Simulation summary

## Nd2CN2O2 (P-3m1)
GGA-PBEsol results
lattice constant a: 3.838 Å
lattice constant c: 8.207 Å
density: 5.718 g/cm³
mean distance to the nearest neighbour: 1.848 Å
shortest distance between two atoms: 1.234 Å
experiment: a = 3.884, c = 8.311 Å (powder X-ray diffraction)

## RuRh2Co (110) (#123), 3.7 Å film
GGA-PBEsol results
net moment: 0.68 μB/atom

## Sc2Pd2Sn (0001) (#166), 14.7 Å film
HSE06 results
theoretical band gap: 0.00 eV

## Cd6HgS4Se3 (R3m), neutral Hg-on-S antisite (site 1 of 4), 42-atom cell
r²SCAN results
remark: doubtful
net spin moment of the cell: 0.222 μB
largest spin moment on one atom: 0.027 μB

## Zr3MoSi2 (Pmc21), neutral Si vacancy (9-fold site), 24-atom cell
v2-sregTM results
density of states within about 0.4 eV of the Fermi level: 0.827 states/eV per atom

## Ga2B4As3Sb3 (#156), V_Sb (q = 0) center (site 3 of 3), 36-atom cell
r²SCAN results
remark: doubtful
net spin moment of the cell: 0.100 μB
largest spin moment on one atom: 0.024 μB

## Ru2AlSi (110) (#123), 6.2 Å film
rVV10 results
remark: doubtful: it includes the strain energy of another functional's geometry
surface energy: 2.16 J/m2

## V10Mn (#12)
GGA-PBEsol results
density of states within about 0.4 eV of the Fermi level: 1.391 states/eV per atom

## ordered Sc0.125In0.875N (#12), C_N center (site 1 of 4), 1 in 16
r²SCAN results
lattice constant a: 21.58 Å
lattice constant b: 3.294 Å
lattice constant c: 5.673 Å
mean distance from the doped site to its 6 nearest neighbours: 2.321 Å
change in volume per atom: 0.717 %

## PtV2Te6, Pt_V (q = 0) center in a sheet, 27-atom cell
r²SCAN results
density of states within about 0.4 eV of the Fermi level: 0.336 states/eV per atom
spin polarisation near the Fermi level: 33.76 %
largest spin moment on one atom: 1.836 μB

## Rb2CdO2 (001) (#60), 9.4 Å film
PBEsol+D3 results
remark: doubtful: it includes the strain energy of another functional's geometry
surface energy: 0.65 J/m2

## Ru3CuAl6 (#5), Fe_Cu center, 1 in 4
GGA-PBEsol results
substitution energy: -0.69 eV

## SrPt2In3 (110) (#63), 13.5 Å film
SG4 results
theoretical band gap: 0.00 eV

## monoclinic Ag2CO3, Lu_Ag center, 25% Lu
r²SCAN results
lattice constant a: 3.472 Å
lattice constant b: 10.23 Å
lattice constant c: 4.818 Å
mean distance from the doped site to its 3 nearest neighbours: 2.235 Å
change in volume per atom: 10.31 %

## LiCdPSe4 (#82), Pb_Li center, 1 in 5
r²SCAN results
lattice constant a: 6.402 Å
lattice constant c: 9.570 Å
mean distance from the doped site to its 4 nearest neighbours: 2.958 Å
change in volume per atom: 2.942 %

## ScTa5Nb3 (#44)
GGA-PBEsol results
density of states within about 0.4 eV of the Fermi level: 1.351 states/eV per atom
energy of mixing from ScNb8 and ScTa8 in the I4/mmm structure: -6.415 meV/atom

## Ag3GeS4 (#31), V_Ge (q = 0) center, 32-atom cell
SOGGA results
density of states within about 0.4 eV of the Fermi level: 0.462 states/eV per atom

## Ta2O5 (#59), Al_Ta center, 25% Al
HSE06 results
theoretical widest gap near the Fermi level: 1.070 eV
theoretical gap between filled and empty levels: 0.000 eV
net spin moment of the cell: 2 μB
largest spin moment on one atom: 0.939 μB
experiment: undoped Ta2O5 (phase not stated): band gap = 4.0 eV

## MnWN2 (#194), V_N (q = 0) center, 32-atom cell, from the pure elements
GGA-PBEsol results
defect formation energy: 2.23 eV

## ordered GeS1.5Se0.5 (#8)
DD-PBE0 results
theoretical widest gap near the Fermi level: 3.135 eV
theoretical gap between filled and empty levels: 3.135 eV

## ordered Hf0.25Zr0.5Ti1.25N (#25), P_N center (next to 1 Hf and 5 Ti), 1 in 12
r²SCAN results
density of states within about 0.4 eV of the Fermi level: 0.479 states/eV per atom

## Sc3AsSe2 (#12)
GGA-PBEsol results
volume: 19.7 Å³/atom

## Cs2AgCuBr6 (100) (#139), 14.8 Å film
HISS+SOC results
theoretical band gap: 1.24 eV

## YScIn2N4 (110) (#99), 7.0 Å film
GGA-PBEsol results
theoretical smallest direct gap: 0.728 eV

## Ta6Mo (#139)
PBEsol+DMFT results
largest lasting moment of a d shell in the paramagnet: 0.098 μB
largest instantaneous moment of a d shell: 1.725 μB
mass enhancement of the quasiparticles: 1.015

## PtPd2Ge4 (11-20) (#166), 9.8 Å film
HSE06 results
theoretical band gap: 0.00 eV

## YPdAs (#129), Sb_As center, 1 in 8
SOGGA results
density of states within about 0.4 eV of the Fermi level: 0.200 states/eV per atom

## RhNiCuZn (F-43m), (110) surface, 6.1 Å film
GGA-PBEsol results
net moment: 0.15 μB/atom

## HfSe3 (#11), free-standing 2D crystal, 3 layers
HSE06+D3 results
ionization energy: 5.78 eV

## TlPS3 (110) (#71), 5.1 Å film
PET-OMAD-S (machine-learned potential) results
surface energy: 0.06 J/m2

## MgZn5O6 (100) (#12), 12.8 Å film
r2SCAN+D4 results
surface energy: 1.05 J/m2

## Zr3GaO (#63), Ga_Zr (q = 0) center (15-fold site), 30-atom cell, from the pure elements
r²SCAN results
defect formation energy: 1.31 eV